| crystal | symmetry | case | functional | result | experiment |
|---|---|---|---|---|---|
| rhombohedral Bi2Sr3O8 | R-3m | - | PET-MAD-S 1.6 (machine-learned potential) | cell volume per atom 17.0 A^3/atom | - |
| vacancy-ordered double perovskite Cs2TeI6 | - | +2% strain applied along the [111] axis | PBE0@PBE | calculated band gap E_g 2.46 eV | unstrained Cs2TeI6 (Fm-3m): optical gap 1.52 eV (optical) |
| orthorhombic CaSrAsCl | Pmmm | - | rev-vdW-DF2 | G_VRH 27.35 GPa; modulus of elasticity (Hill average) 66.45 GPa; polycrystalline Poisson's ratio ν (Hill average) 0.215; longitudinal wave velocity of the polycrystalline aggregate 4.675 km/s; transverse sound velocity v_t of the polycrystalline aggregate 2.817 km/s; elastic-constant Debye temperature T_D 303.0 K | - |
| trigonal Pt2CoSi6 | P-3m1 | - | r2SCAN meta-GGA | cell volume per atom 14.7 A^3/atom | - |
| InGa4BN6 | P3m1 | - | DFT (PBEsol) | cell volume per atom 11.1 A^3/atom | - |
| monoclinic ordered Zr0.5Ti0.5O2 | Pc | (010) plane strained biaxially by -3.6% | DFT-LDA | first-shell Zr bond distance (max.) 2.172 Å; ε_⊥ (normal to the (010) plane) 4.136 % | - |
| MoNiSi | F-43m | - | DFT (PBE) | D_calc 6.901 g cm⁻³; mean distance to the closest neighbouring atom 2.426 Å; lattice constant a 5.603 Å; ⟨d_NN⟩ (Ni site, 8-fold coordination) 2.426 Å | - |
| orthorhombic AlAgO2 | Pna21 | (010) plane strained biaxially by -1.2% | WC | calculated band gap E_g 0.73 eV | unstrained AlAgO2 (orthorhombic β, Pna21): band gap 2.95 eV |
| In3Ga2AlN6 | Cm | +1% uniaxial strain along [001], other dimensions held | SevenNet-0 (machine-learned potential) | strain energy E_s 1.016 meV/atom; applied uniaxial stress (σ > 0 for tension) 2.361 GPa | - |
| Al2CS | R3m | - | DFT (PBEsol) | effective mass of electrons 0.32 mₑ | - |
| Bi2CrS2Te2 | - | 2D form, in-plane ε_xx = ε_yy = +4.5% | SevenNet-l3i5 (machine-learned potential) | strain energy E_s 22.51 meV/atom; avg. in-plane σ_2D (tension > 0) 3.650 N/m | - |
| trigonal Pb5C4Ge | P3m1 | - | rev-vdW-DF2 | near-Fermi-level density of states (DOS, window half-width ≈ 0.2 eV) 0.221 states/eV per atom | - |